La2WS6 (space group R-3), at 4.5 GPa
functional: PBE
ΔV/V_0: -6.982 %

ordered SrZrS0.5Se2.5 (space group Amm2)
functional: PBE
mean atomic volume: 27.9 Å³/atom

SrTiO3 (space group Amm2), lattice parameters set to BaTiO3 values
functional: GW (G₀W₀@PBE)
calculated E_g (direct): 4.763 eV
measured: unstrained SrTiO3 (perovskite, Pm-3m): smallest direct gap 3.75 eV (ellipsometry)

NbW3Se8 (space group Pm)
functional: LDA
calculated band gap E_g: 0.00 eV